Computed values

tetragonal AsIn2N (P-4m2, no. 115) by DFT-r2SCAN => cell volume per atom 21 A^3/atom
tetragonal AsGa3N2 (I-4m2, no. 119), (100) in-plane biaxial strain of -1.5% by DFT-PBE => cell volume per atom 15 A^3/atom
tetragonal S2Si (I-42d, no. 122), (001) in-plane biaxial strain of +0.75% by DFT (LDA) => cell volume per atom 21 A^3/atom; vs observed: unstrained S2Si (I-42d): volume = 21.34 Å³/atom (diffraction)
cubic Mg2Pb (Fm-3m, no. 225) by WC => cell volume per atom 26 A^3/atom; vs observed: volume = 26.62 Å³/atom (diffraction)
hexagonal Mo3N4W (P63mc, no. 186), (0001) in-plane biaxial strain of +1% by DFT-PBEsol => cell volume per atom 10 A^3/atom
tetragonal Au2Y (I4/mmm, no. 139) by PET-OMat-S (machine-learned potential) => cell volume per atom 21 A^3/atom
tetragonal O2Zr (P42/nmc, no. 137) by DFT-PBE => cell volume per atom 11 A^3/atom; vs observed: volume = 11.13 Å³/atom (diffraction)
GaAl5P3As3 (P3m1), at 4 GPa by DFT-r2SCAN => cell volume per atom 21 A^3/atom
Hf2NiCu (Amm2) by DFT-PBEsol => cell volume per atom 16 A^3/atom
rhombohedral C2TaTi (R-3m, no. 166) by DFT-PBE => cell volume per atom 11 A^3/atom
cubic Ag2AlLi (Fm-3m, no. 225) by DFT-r2SCAN => cell volume per atom 15 A^3/atom; vs observed: volume = 15.74 Å³/atom (diffraction)
cubic CdCl3Cs (Pm-3m, no. 221), (001) in-plane biaxial strain of +1.5% by DFT-PBE => cell volume per atom 31 A^3/atom; vs observed: unstrained CdCl3Cs (Pm-3m): volume = 28.12 Å³/atom (diffraction)
orthorhombic Cd3PbS4 (Amm2, no. 38) by PET-OMat-S (machine-learned potential) => cell volume per atom 28 A^3/atom
rhombohedral CCaNSb (R3m, no. 160), at p = 0.5 GPa by DFT-PBE => cell volume per atom 24 A^3/atom
ottemannite S3Sn2 by DFT (LDA) => cell volume per atom 22 A^3/atom; vs observed: volume = 23.34 Å³/atom (diffraction)
2H-SnS2 (P-3m1), +1% uniaxial strain along [1-100] by PBE+D3(BJ) => cell volume per atom 23 A^3/atom
rhombohedral C2SnTi (R-3m, no. 166), at p = 3 GPa by DFT-PBEsol => cell volume per atom 11 A^3/atom
tetragonal FeN2V (P-4m2, no. 115) by MACE-MPA-0 (machine-learned potential) => cell volume per atom 10 A^3/atom
C (Ia-3), +2.4% biaxial strain in the (110) plane by Tersoff (force field) => cell volume per atom 6 A^3/atom; vs observed: unstrained C (Fd-3m): volume = 5.67 Å³/atom (diffraction)
orthorhombic CN3Nb4 (Pmm2, no. 25), at p = 9 GPa by DFT-PBE => cell volume per atom 11 A^3/atom
monoclinic Mo4S4SeTe3 (Pm, no. 6), (001) in-plane biaxial strain of -0.5% by r2SCAN+D3(BJ) => cell volume per atom 21 A^3/atom
tetragonal CuRh2 (I4/mcm, no. 140), (100) in-plane biaxial strain of +1% by MACE-MPA-0 (machine-learned potential) => cell volume per atom 14 A^3/atom
tetragonal GaSi (I-4m2, no. 119) by r2SCAN+rVV10 => cell volume per atom 17 A^3/atom
PrNiP4 (Pbam) by DFT-PBE => cell volume per atom 20 A^3/atom